yttrium niobate (YNbO4) (space group P2/c, monoclinic), nitrogen replacing oxygen (N_O) (4-fold site), dopant: N, 12.5%
functional: PBE
total magnetization of the cell: 1 μB
highest spin magnetic moment among all atomic sites: 0.424 μB

cesium oxide (Cs2O), (11-20)-cut slab, thickness ≈ 8 Å
functional: PBE+D3(BJ)
conduction band minimum below the vacuum level: 1.43 eV

YTlBr4 (space group Cmmm, orthorhombic)
functional: PBEsol
calculated band gap Eg: 2.76 eV

YP (space group Fm-3m), (001) surface, 11.2 Å film
functional: r2SCAN
surface energy: 0.81 J/m²

ordered Hg0.5Zn0.5Se0.5Te0.5 (space group P3m1, trigonal), (11-20) face, t_film = 4.3 Å
functional: PBE+D3
ionization potential (IP): 5.64 eV

HfTa3C4 (space group R-3m), B substituting for C (next to 2 Hf and 4 Ta), under +3% of biaxial strain in the (111) plane, 1 in 16
functional: PBE
a: 6.574 Å
lattice constant c: 7.687 Å
avg. dopant–NN distance (6 neighbors): 2.300 Å
relative change in mean atomic volume: 0.349 %

NaAgIn2S4 (space group C2, monoclinic)
functional: PBEsol
a: 8.517 Å
b-axis lattice constant: 11.06 Å
lattice constant c: 6.023 Å
theoretical density: 4.045 g/cc
average nearest-neighbor distance: 2.504 Å
mean separation ⟨d⟩ between sodium and its 4 closest neighbors: 2.689 Å

Sc5Ta5Ge6 (space group Pm, monoclinic)
functional: LDA
N(E) within ~0.4 eV of EF: 0.639 states/eV per atom

LaSi2TaO8 (space group I-4m2), (100) surface, 10.3 Å film
functional: PBE
remark: doubtful: it includes the strain energy of another functional's geometry
surface energy: 0.34 J/m²

SiGe (space group R-3m)
functional: PBE
calculated band gap Eg: 0.38 eV
expt.: Si0.5Ge0.5 (alloy, amorphous): optical gap 1.43 eV (film, hydrogenated a-Si,Ge:H, about 50 at.% Ge, magnetron sputtered, Tauc plot)

magnesium metasilicate (MgSiO3) (space group C2/m, monoclinic), (100) face, t_film = 6.2 Å
functional: HSE06@PBE
calculated lowest direct bandgap: 6.847 eV
expt.: bulk MgSiO3 (enstatite, Pbca): band gap 8.8 eV (300 K, normal-incidence specular reflectance)

CoFe, (010) film, about 8 Å thick ({110} on the underlying cubic axes), with Ru for the outermost Fe
functional: PBEsol
average nearest-neighbor distance: 2.400 Å
z_max − z_min of the atomic positions: 6.150 Å
distance from a substituent to the closest unsubstituted atom of the slab: 2.417 Å

ZrTiGeSi3 (space group C2), (100) surface, 8.7 Å film
functional: PBEsol
surface energy: 1.73 J/m²

lithium iodide (LiI) (space group Fm-3m, cubic)
functional: LAK
remark: doubtful: it includes the strain energy of another functional's geometry
enthalpy of formation: -1.45 eV/atom
expt.: formation enthalpy -271 kJ/mol (cubic)

Na4ZrCO6 (space group C2, monoclinic)
functional: PBE0@PBE
calculated band gap Eg: 5.79 eV

tetragonal strontium titanate (space group I4/mcm, tetragonal), (100) face, t_film = 5.5 Å
functional: SevenNet-l3i5 (machine-learned potential)
surface energy: 0.77 J/m²

MoGe2, (001) film, about 8 Å thick
functional: LDA+SOC
N(E) within ~0.2 eV of EF: 0.707 states/eV per atom

Zr2CN (space group R-3m, rhombohedral), chlorine replacing carbon (Cl_C), substituted fraction x = 1/8
functional: r2SCAN+SOC
remark: doubtful: it includes the strain energy of another functional's geometry
substitution energy: 1.23 eV

WMoO6 (space group P4cc), Nb substituting for Mo, 1 in 4
functional: r2SCAN+SOC
substitution energy: -0.55 eV

Hf3Ti2Ga3 (space group P63/mcm, hexagonal), neutral hafnium on the titanium site (Hf_Ti), supercell size: 32 atoms, reference: pure elements
functional: SevenNet-0 (machine-learned potential)
defect formation energy: 0.31 eV

2H-silicon carbide
functional: PBE
volume per atom: 10.5 A^3/atom
expt.: volume 10.34 Å³/atom (diffraction)

InAlO3 (space group Cm)
functional: PW91
enthalpy of formation: -2.17 eV/atom

tungsten disulfide (WS2), 2D sheet
functional: optB86b-vdW
conduction band minimum below the vacuum level: 4.06 eV

In2AlSb3 (space group I-4m2, tetragonal)
functional: PET-OMat-S (machine-learned potential)
enthalpy of formation: -0.11 eV/atom

BiSb3Se3Te3 (space group Cm, monoclinic)
functional: PET-OMAD-S+D3(BJ) (machine-learned potential)
volume per atom: 27.7 A^3/atom

ordered CoGe0.25Si0.75 (space group R3, rhombohedral), platinum replacing cobalt (Pt_Co) (next to 6 Co, 1 Ge and 6 Si), dopant: Pt, 25%
functional: PBEsol
a: 6.386 Å
lattice constant c: 7.990 Å
avg. dopant–NN distance (13 neighbors): 2.629 Å
relative change in mean atomic volume: 8.290 %

Tl3NbSe4 (space group I-43m, cubic)
functional: PBE
volume per atom: 32.5 A^3/atom

half-Heusler ZrCoSb
functional: PET-OMat-S (machine-learned potential)
volume per atom: 18.9 A^3/atom

inverse Heusler Mn2CoSi (space group F-43m, cubic)
functional: PBE
volume per atom: 11.1 A^3/atom

Sn2GeSeTe2 (space group P3m1, trigonal)
functional: r2SCAN
a: 4.297 Å
lattice constant c: 11.16 Å

ordered Sc0.4In0.2Al0.4N (space group R3m, rhombohedral), neutral indium monovacancy (V_In), cell size N_atoms = 40
functional: PBEsol
remark: doubtful
total magnetization of the cell: 1.067 μB

fcc cobalt
functional: PBE
net magnetic moment μ: 1.67 μB/atom
expt.: saturation moment per atom 1.7 μB (fcc, approximate value)